Formula, Space group, Case, Method, Remark, Result, experiment
rhombohedral Ba₂BiTaO₆, "R3̄, no. 148", "Ir incorporated on the Ta sublattice (Ir_Ta), 1 out of 4", DFT (r2SCAN), -, computed widest gap near the Fermi level 1.368 eV; computed gap between filled and empty levels 0.293 eV, "Ba2BiTaO6 (R-3): band gap = 3.2 eV (film, 40 nm, optical absorption)"
Cd2GeAs4, Pnma, "Bi substituting for As (3-fold site), 1 in 16", AK13, "doubtful: the k-points may have missed a band edge, or a crossing of bands", computed widest gap near the Fermi level 0.683 eV; computed gap between filled and empty levels 0.683 eV, -
MnCr2Se4, P-1, "neutral Cr-on-Mn antisite, 28-atom cell", r2SCANh, -, computed widest gap near the Fermi level 0.510 eV; computed gap between filled and empty levels 0.510 eV; net spin moment of the cell 1 μB; largest spin moment on one atom 4.362 μB, -
8H-zinc monosulfide, "P6₃mc, no. 186", "W incorporated on the Zn sublattice (W_Zn) (site 4 of 4), 1 out of 24", hybrid DFT (HSE06), -, computed widest gap near the Fermi level 1.982 eV; computed gap between filled and empty levels 0.804 eV, "undoped ZnS (8H, P63mc): band gap = 3.83 eV"
monoclinic In₂Ga₃AlP₆, "Pm, no. 6", "Pb incorporated on the Ga sublattice (Pb_Ga) (site 2 of 3), 1 out of 6", PBEsol+D3, doubtful, computed widest gap near the Fermi level 0.206 eV, -
monoclinic AcCN₂F, "P2₁/m, no. 11", -, HSEsol, -, computed widest gap near the Fermi level 4.628 eV; computed gap between filled and empty levels 4.628 eV, -
2H-zinc monoselenide, -, -, hybrid DFT (HSE06), -, computed widest gap near the Fermi level 2.462 eV; computed gap between filled and empty levels 2.462 eV, "band gap = 2.8 eV (wurtzite, 0 K, direct)"
monazite-type bismuth orthophosphate, "P2₁/c, no. 14", "Si incorporated on the P sublattice (Si_P), Si doping level: 25%", DFT (LDA), "doubtful: the moment doesn't fit the electron count, so bands are partly filled on this k-mesh", computed widest gap near the Fermi level 3.768 eV; computed gap between filled and empty levels 0.000 eV, "undoped BiPO4 (P21/c): band gap = 3.87 eV (powder, diffuse reflectance)"
eldfellite (NaFeS₂O₈), -, "Mn incorporated on the Fe sublattice (Mn_Fe), 1 out of 4", DFT (r2SCAN), not the ground state, computed widest gap near the Fermi level 0.875 eV; computed gap between filled and empty levels 0.875 eV, -
MgPdF6, R-3, -, hybrid DFT (HSE06), -, computed widest gap near the Fermi level 4.170 eV; computed gap between filled and empty levels 4.170 eV, -
HfSnGe2O8, Imm2, "neutral H interstitial, 36-atom cell", hybrid DFT (HSE06), -, computed widest gap near the Fermi level 3.198 eV; computed gap between filled and empty levels 0.000 eV, -
monoclinic rubidium hexatitanate, "C2/m, no. 12", "neutral O vacancy (V_O) (site 6 of 7), 42 atoms/cell", DFT (r2SCAN), -, computed widest gap near the Fermi level 2.319 eV; computed gap between filled and empty levels 0.735 eV, -
triclinic IrGeSe, "P1̄, no. 2", -, DFT (r2SCAN), -, computed widest gap near the Fermi level 1.007 eV; computed gap between filled and empty levels 1.007 eV, -
ZrPtS3Se, P3m1, "neutral Pt vacancy, 24-atom cell", HSE06+D3, -, computed widest gap near the Fermi level 0.776 eV; computed gap between filled and empty levels 0.776 eV, -
monoclinic niobium(V) iodide, "P2₁/c, no. 14", "Zr incorporated on the Nb sublattice (Zr_Nb), Zr doping level: 25%", HSE06+D3(BJ), -, computed widest gap near the Fermi level 1.006 eV; computed gap between filled and empty levels 0.000 eV, undoped NbI5 (phase not stated): band gap = 1.0 eV
monoclinic ordered In₀.₁₂₅Ga₀.₈₇₅Se₀.₅S₀.₅, "Pm, no. 6", -, r2SCAN+D3(BJ)-ATM, -, computed widest gap near the Fermi level 1.642 eV; computed gap between filled and empty levels 1.642 eV, -